Computed values

r2SCAN run on Ca2Sn3O8 in C2/m, no. 12 finished: clamped-ion permittivity ε∞ computed with the r2SCAN functional = 3.44
PBEsol run on CoGe2 in Cmce finished: shear modulus G = 76 GPa, Young modulus = 194 GPa
r2SCAN run on Nb5Rh in C2/m, no. 12 finished: B0 = 195 GPa
QSGW run on MgZn3Te4 in I-42m, no. 121 finished: calculated Eg = 3.18 eV; vs experimental value: MgZn3Te4 (alloy, F-43m): band gap = 2.4 eV (UV-vis-NIR transmittance)
r2SCAN+U run on Cr2P4O13 in P2_1/c, no. 14 (remark: the magnetic order is undecided) finished: maximum local moment m_max = 2.41 μ_B, μ_0M_s = 0.31 T, min(E_non-FM) − EFM = -1 meV per magnetic atom
HSE06 run on SrTeO3 in P2_1/c, no. 14 finished: average volume per atom = 17.4 Å³/atom; vs experimental value: SrTeO3 (C2): volume = 17.89 Å³/atom (295 K, diffraction)
PBEsol with the coupling to phonons run on BaSmAl4 in F-43m finished: Sommerfeld constant γ = 9.72 mJ/(mol K²)
Boltzmann equation in r2SCAN run on AgScSe2 in P-3m1, no. 164 finished: mean fractional phonon linewidth at T = 300 K from r²SCAN Boltzmann transport calculations = 8.70 %
vdW-DF3-opt2 run on NbTeSe in R3m, no. 160 finished: magnetic moment = 0.00 μB per atom
G₀W₀@r2SCAN run on SrPtIn2 in Cmcm, no. 63 finished: hot-electron lifetime at 2 eV (G0W0) = 11.0 fs, electron λ_inel (2 eV, G₀W₀) = 5.1 nm, electron λ_inel (5 eV, G₀W₀) = 1.1 nm, τh at 2 eV (G₀W₀) = 6.5 fs, hot-hole inelastic mean free path λh at 2 eV from one-shot GW = 2.7 nm
r2SCAN run on Pt3Cu4Zn in Immm, no. 71 finished: rms Fermi velocity = 6.18 10⁵ m/s, plasma energy along the a direction = 5.68 eV, plasma energy along the b direction = 4.46 eV, plasma energy along the c direction = 4.82 eV
r2SCANh run on α-ZnP2O6 in C2/c finished: enthalpy of formation = -2.25 eV atom⁻¹; vs experimental value: ZnP2O6 (phase not stated): formation enthalpy = -497.9 kcal/mol (single crystal, 298.15 K)
r2SCAN run on Cu2TiAl in Fm-3m finished: ratio of the second-largest to the largest principal plasma energy = 1, solar absorption efficiency of a flat surface = 51 %, T_vis (daylight, 200 nm thick film) = 0.00 %, plasmonic figure of merit −ε′/ε″ at 555 nm = 0.00, R at 555 nm = 37 %, reflectivity difference ΔR between polarisations at λ = 555 nm = 0 points
r2SCAN with the coupling to phonons run on Y2ZrN3 in Immm, no. 71 finished: Sommerfeld coefficient γ (r2SCAN, SOC-corrected where applicable) = 3.76 mJ/(mol K²)
r2SCAN run on half-Heusler ZrIrAs in F-43m finished: shear modulus G = 68 GPa, Young modulus = 179 GPa
r2SCAN run on L12 MgAg3, (111) slab finished: surface formation energy = 0.93 J/m2
HSE06 run on Dy(HCO2)3 in R3m, no. 160 (remark: 4f levels left out) finished: calculated Eg = 5.84 eV
r2SCAN run on Ca5Ge3F in I4/mcm, no. 140 (remark: without scattering by electrons or spins; metallic, and in good metals electrons carry most of the heat; the lattice part leaves out scattering by electrons, so may be too high) finished: κph,a (300 K, r2SCAN BTE) = 2.46 W/(m·K), component of the lattice thermal conductivity tensor along b at 300 K (DFT-r2SCAN, BTE) = 2.46 W/(m·K), c-axis phonon thermal conductivity κph at T = 300 K (Boltzmann transport equation, r²SCAN meta-GGA) = 2.29 W/(m·K), isotope-pure κph at T = 300 K, averaged over directions (BTE, r2SCAN) = 2.45 W/(m·K), lattice thermal conductivity along the most conductive direction at 300 K (BTE, r2SCAN) = 2.46 W/(m·K)
r2SCAN+U+rVV10, with HSE06's ε∞ run on Li7W5O16 in P1, no. 1 finished: low-frequency dielectric constant = 15.1
HSE06 run on CaAl2O4-II finished: magnetic moment = 0.00 μB per atom
r2SCAN run on Ca2InPN4 in P21 finished: magnetic moment = 0.00 μB per atom
r2SCAN run on CaAl5 in P6/mmm finished: shear modulus G = 32 GPa, Young modulus = 83 GPa
HSE06 with spin-orbit coupling where it matters, at 300 K run on kesterite Ag2ZnSiS4 finished: m*_DOS,e (HSE06) = 0.23 m0
r2SCAN+D4 run on 1T-PtS2 finished: magnetic moment = 0.00 μB per atom